Simulation summary

HSE12 gives ScNi4Zn (F-43m) a near-Fermi-level density of states (DOS, window half-width ≈ 0.4 eV) of 0.372 states/eV per atom. DFT (PBEsol) predicts that a (1 1 0) slab of Ti2V2Mn (I4/mmm) (t_film = 8.5 Å) has a calculated electronic band gap of 0.0 eV. DFT (PBEsol) gives BaNi2P4 (I4/mmm) a near-Fermi-level density of states (DOS, window half-width ≈ 0.4 eV) of 0.382 states/eV per atom. DFT (PBEsol) predicts that a neutral Ru-on-Ni antisite (RuNi) in RuIr6Ni (P4/mmm) (32 atoms per supercell) has a near-Fermi-level density of states (DOS, window half-width ≈ 0.4 eV) of 0.981 states/eV per atom. HSE12s predicts that the (110) surface of YScZnIn (F-43m) (7.5 Å film) has an E_vac − EF of 3.9 eV. DFT (PBEsol) predicts that magnesium tetraboride (Pnma) has an average volume per atom of 9 Å^3/atom. In experiments on MgB4 (Pnma), the volume is 9.04 Å³/atom (diffraction). DFT (PBEsol) predicts that Bi substituting for Pd (BiPd) (9-fold site) in Pd3S (Cmcm) (on 1 of 24 sublattice sites) has a near-Fermi-level density of states (DOS, window half-width ≈ 0.4 eV) of 0.531 states/eV per atom. PET-OMAD-S (machine-learned potential) gives Sc6S5 (C2/m) a VRH shear modulus G of 58.14 GPa, an E_VRH of 146.8 GPa, a Poisson's ratio (Voigt–Reuss–Hill average) of 0.263, a longitudinal acoustic velocity (polycrystalline average) of 7.068 km s⁻¹, a polycrystalline transverse sound velocity of 4.009 km s⁻¹ and a θD^el of 506.9 K. vdW-DF-C09 gives Zr5Co2Ga (I4/mcm) a near-Fermi-level density of states (DOS, window half-width ≈ 0.4 eV) of 1.169 states/eV per atom. r2SCAN+SOC gives a (1 0 1) slab of Zr4PtAg (P4/mmm) (t_film = 9.5 Å) a near-Fermi-level density of states (DOS, window half-width ≈ 0.2 eV) of 0.796 states/eV per atom. r2SCAN meta-GGA gives In substituting for Sn (InSn) in RbCrSnSe4 (Pm) (on 1 of 4 sublattice sites) a net spin magnetic moment per cell of 11.01 Bohr magnetons and a largest local magnetic moment (spin contribution) of 3.035 Bohr magnetons. optPBE-vdW gives a (1 1 0) slab of MnAu2Zn (Fm-3m) (t_film = 8.9 Å) a near-Fermi-level density of states (DOS, window half-width ≈ 0.2 eV) of 0.514 states/eV per atom and a largest local magnetic moment (spin contribution) of 4.031 Bohr magnetons. r2SCAN meta-GGA predicts that Ta14AuS2 (R-3) has a near-Fermi-level density of states (DOS, window half-width ≈ 0.4 eV) of 0.629 states/eV per atom. r2SCAN meta-GGA predicts that BaCa2Mg (P4mm) has a lattice parameter along the a axis of 4.169 angstrom, a unit-cell edge length c of 9.809 angstrom, a D_calc of 2.355 g/cc, an average distance from each atom to its closest neighbor of 3.626 angstrom and a shortest nearest-neighbor distance of 3.413 angstrom. WC predicts that Au substituting for Ag (AuAg) (site 1 of 2) in Pt3Ag4 (R3) (on 1 of 16 sublattice sites) (remark: doubtful: it includes the strain energy of another functional's geometry) has a substitutional energy of -0.1 eV. HISS predicts that RbKNaSb (F-43m) has a calculated electronic band gap of 1.6 eV. HSE06 hybrid DFT predicts that a (10-10) slab of ZrAgAl (P-62m) (t_film = 17.6 Å) has a near-Fermi-level density of states (DOS, window half-width ≈ 0.2 eV) of 0.530 states/eV per atom. PET-OMat-S (machine-learned potential) predicts that ZrNb2CN2 (P-3m1) (remark: without LO-TO splitting) has a highest phonon wavenumber at q = 0 (without LO–TO splitting) of 616 cm⁻¹. r2SCAN meta-GGA predicts that Sb substituting for Te (SbTe) (site 2 of 3) in Cd5ZnSe3Te3 (P3m1) (on 1 of 9 sublattice sites) (remark: doubtful) has a calculated largest Eg near the Fermi energy of 0.491 eV. r2SCAN+rVV10 gives a (1 1 0) slab of TiRuRhAl (F-43m) (t_film = 4.3 Å) an E_vac − EF of 4.7 eV. r2SCAN+rVV10 gives a (1 1 0) slab of Hf3Mn2Pd (P4/mmm) (t_film = 6.7 Å) (remark: doubtful: it includes the strain energy of another functional's geometry) a surface energy γ of 2.1 J/m². r2SCAN meta-GGA gives a (1 1 0) slab of Co2Pd2Ni (I4mm) (t_film = 5.5 Å) a net magnetization of 1.1 Bohr magnetons per atom. MACE-MPA-0 (machine-learned potential) predicts that a (11-20) slab of ZrTi2VN4 (R-3m) (t_film = 6.0 Å) has a surface energy γ of 2.1 J/m². r2SCAN meta-GGA predicts that a (0 0 1) slab of K2Ag2GeS4 (Fddd) (t_film = 5.2 Å) has a conduction band minimum below the vacuum level of 2.2 eV. WC gives LaY3Lu4O12 (Pm) (remark: doubtful: it includes the strain energy of another functional's geometry) a formation energy of -3.7 eV atom⁻¹. PET-OMat-S (machine-learned potential) gives ordered CsMg0.5Cd0.5Sb0.25As0.75 (Fmm2) a polycrystalline transverse sound velocity of 1.568 km s⁻¹ and a θD^el of 159.2 K. PBEsol+DMFT predicts that V3Te (Pm-3n) has a largest long-lived d-shell local moment in the paramagnetic state of 0.172 Bohr magnetons, a largest instantaneous d-electron local moment of 1.904 Bohr magnetons and a quasiparticle mass enhancement of 1.285. r2SCAN+D3(BJ) gives a nanosheet of HfSnPtSe6 (Cm) (1 monolayer) a cleavage energy of 0.3 J/m². r2SCAN+D4 gives a (11-20) slab of Ba2AuN (R-3m) (t_film = 18.0 Å) a surface energy γ of 0.6 J/m². DFT (PBEsol) gives Zr substituting for La (ZrLa) in ordered Mg0.5Zn0.5La (P4/mmm) (on 1 of 16 sublattice sites) a substitutional energy of 0.8 eV. DFT-LDA gives LaCuO3 (R-3c) a near-Fermi-level density of states (DOS, window half-width ≈ 0.4 eV) of 0.252 states/eV per atom. r2SCAN meta-GGA gives neutral interstitial He (He_{i}) in LiRuF6 (P312) (24 atoms per supercell) a maximum host-atom displacement of 0.068 angstrom.